DFT results

| Compound | Symmetry | System | Theory | Remark | Result | observed |
|---|---|---|---|---|---|---|
| Y$_5$Mo$_2$O$_{12}$ | C2/m, #12 | - | BEEF-vdW | - | highest spin moment of any atom 0.325 μB | - |
| Y$_3$Co$_4$As$_4$ | Immm, #71 | - | GGA-PBEsol | - | atomic volume 16.3 Å^3/atom | - |
| RhCo$_4$Ga$_5$ | P4/mmm, #123 | -1% strain applied along the [001] axis | r²SCAN | - | electronic density of states near the Fermi level (within about 0.2 eV) 0.372 states/eV per atom; degree of spin polarisation around E$_F$ 34.09 %; highest spin moment of any atom 0.588 μB | - |
| KYNiCl$_6$ | P312, #149 | - | GGA-PBEsol | - | theoretical energy gap 1.45 eV | - |
| ε-FeSi | P213 | -4.5% biaxial strain in the (110) plane, other dimensions held | PET-MAD-S 1.6 (machine-learned potential) | - | strain energy E$_s$ 80.73 meV atom⁻¹; average in-plane normal stress (+ tensile, − compressive) -29.71 GPa | - |
| Mo | Im-3m, #229 | - | r²SCAN | - | atomic volume 15.7 Å^3/atom | volume 15.58 Å³/atom (diffraction) |
| Ni6PtGe4 | P3m1 | - | GGA-PBEsol | - | enthalpy of formation -0.27 eV per atom | - |
| AuCu3-type YSn3 | Pm-3m | - | MACE-MPA-0 (machine-learned potential) | - | B$_0$ 60 GPa | - |
| 3R-NbS$_2$ | R3m, #160 | - | GFN1-xTB (tight binding) | doubtful: it relaxed to a cell whose proportions differ from the given one's by over 8% | electronic density of states near the Fermi level (within about 0.2 eV) 1.407 states/eV per atom; average Fermi velocity 1.154 10⁵ m/s | - |
| MoGe$_2$ | P6$_2$22, #180 | (0001) in-plane biaxial strain of -1.5% | r²SCAN | - | atomic volume 14.7 Å^3/atom | unstrained MoGe2 (Pnma): volume 15.65 Å³/atom (diffraction) |
| ScTa$_2$Ga$_4$ | I4/mmm, #139 | (001) in-plane biaxial strain of -0.75% | r2SCAN+SOC | - | atomic volume 16.9 Å^3/atom | - |
| Mn$_2$Fe$_5$Ni$_3$ | P2/m, #10 | - | MEAM (force field) | - | isotropic shear modulus μ (Hill approximation) 48.26 GPa; modulus of elasticity (Hill average) 132.0 GPa; Poisson's ratio ν$_H$ in the Hill approximation 0.368; polycrystalline longitudinal elastic wave velocity v$_l$ 5.374 km/s; speed of sound (shear waves, polycrystal) 2.457 km/s; Debye characteristic temperature from elastic data 362.8 K | - |
| Hf$_2$TlC | P6$_3$/mmc, #194 | uniaxial [0001] strain of +3%, laterally clamped | HSE12s | - | electronic density of states near the Fermi level (within about 0.2 eV) 0.180 states/eV per atom | - |
| Al$_2$GeS | I-42d, #122 | - | HSE | - | atomic volume 21.9 Å^3/atom | - |
| Ti4O5 | I4/m | +3% uniaxial strain along [001] | PBEsol+DMFT | - | largest long-lived d-shell local moment in the paramagnetic state 0.180 μB; maximum equal-time d-shell moment 1.437 μB; m*/m$_{band}$ 1.383 | - |
| Cr$_3$Fe$_5$ | Cmmm, #65 | (001) in-plane biaxial strain of -1% | GGA-PBEsol | doubtful | unit-cell parameter a 6.877 Å; cell length b 6.887 Å; unit-cell parameter c 3.511 Å; ρ 8.693 g/cm³; ⟨d$_{NN}$⟩ 2.420 Å; shortest Cr–neighbor distance in the first coordination shell 2.407 Å | - |